Computed values

orthorhombic FeLuO3 by HSEsol → calculated band gap E_g 3.58 eV [experimental value: optical gap = 2.06 eV (orthorhombic perovskite, powder, UV-visible absorbance)]
triclinic WCuO4 in P-1, No. 2 by vdW-DF2, Reuss's bound, as under hydrostatic pressure → bulk modulus 60 GPa [experimental value: bulk modulus = 139 GPa]
ZnEu2Ge2OS6 in P-421m, No. 113 by HSE06+D3 → Eu spin magnetic moment m_s 6.86 μB
InI in Cmcm, No. 63 by r2SCAN, corrected for spin-orbit coupling → calculated band gap E_g 1.48 eV
Cr3Si in Pm-3n, No. 223 by PBE+D3 → cell volume per atom 11.2 Å3/atom [experimental value: volume = 11.81 Å³/atom (diffraction)]
Al2BeO4 in Pnma, No. 62 by DFT (PBE) → formation energy from the elements -2.93 eV/atom [experimental value: formation enthalpy = -2301 kJ/mol (298 K, Kubaschewski's thermochemical tables)]
AgYbGe in P-62m, No. 189 by B3LYP → formation energy from the elements -0.38 eV/atom
In2Li2SiS6 in Cc, No. 9 by B3LYP → formation energy from the elements -1.03 eV/atom
InKS2 in C2/c, No. 15 by optB86b-vdW → formation energy from the elements -1.01 eV/atom
Pb3Y5 in P63/mcm, No. 193 by HSE06 hybrid DFT → formation energy from the elements -0.72 eV/atom [experimental value: formation enthalpy = -0.6716 eV/atom (high-temperature direct synthesis calorimetry)]
cubic BaSnO3 in Pm-3m by SCAN → polycrystalline shear modulus G 103 GPa, Young's modulus of a randomly oriented polycrystal 253 GPa, Poisson's ratio (polycrystalline average) 0.230, elastic tensor component C11 294 GPa, elastic tensor component C12 86.9 GPa, elastic tensor component C13 86.9 GPa [experimental value: shear modulus = 99.9 GPa (cubic, ceramic), Young's modulus = 244 GPa (cubic, ceramic, 298 K, about 95% dense), Poisson's ratio = 0.221 (polycrystal, 95% dense, ultrasonic pulse-echo)]
fluorite CaF2 by HSEsol → formation energy from the elements -4.13 eV/atom [experimental value: formation enthalpy = -1215 kJ/mol (298.15 K)]